{"compound": "TiNiIrSn", "space_group": "I-4m2", "method": "DFT-LDA", "largest spin moment on one atom [μB]": 0.000}
{"compound": "rhombohedral CoSrF6", "space_group": "No. 166", "system": "uniaxially strained by +2.25% along [1-100]", "method": "hybrid DFT (HSE06)", "remark": "doubtful: a missing or small moment may come from starting with too little spin, or none", "largest spin moment on one atom [μB]": 1.120}
{"compound": "DyVO4", "space_group": "I41/amd", "method": "DFT (r2SCAN)", "largest spin moment on one atom [μB]": 4.858, "observed": "ordered moment 9 μB (for Dy, 1.85 K)"}
{"compound": "triclinic copper metavanadate (CuV2O6)", "space_group": "No. 2", "system": "uniaxially strained by +1% along [001]", "method": "DFT (PBEsol)", "largest spin moment on one atom [μB]": 0.563, "energy relative to the unstrained cell [meV/atom]": 0.222, "uniaxial stress, positive in tension [GPa]": 0.561, "observed": "unstrained CuV2O6 (triclinic, P-1): ordered moment 0.7 μB (for Cu, 0 K, powder neutron diffraction with NMR extrapolation)"}